Benchmark for Li3NdBi2 (P-3m1)

Volume. Calculations give 23.73 Å³/atom with r²SCAN, 23.44 Å³/atom with r2SCAN+rVV10, 23.05 Å³/atom with PBEsol, 23.67 Å³/atom with MACE-MPA-0 (machine-learned potential) and 23.92 Å³/atom with PET-OMat-S (machine-learned potential). Experiment gives 23.26 Å³/atom (200 K, diffraction).

Lattice constant c. Calculations give 7.36 Å with PBEsol. Experiment gives 7.422 Å (200 K, diffraction).

Lattice constant a. Calculations give 4.657 Å with PBEsol. Measurements give 4.66 Å (single crystal, 200 K, single-crystal X-ray diffraction).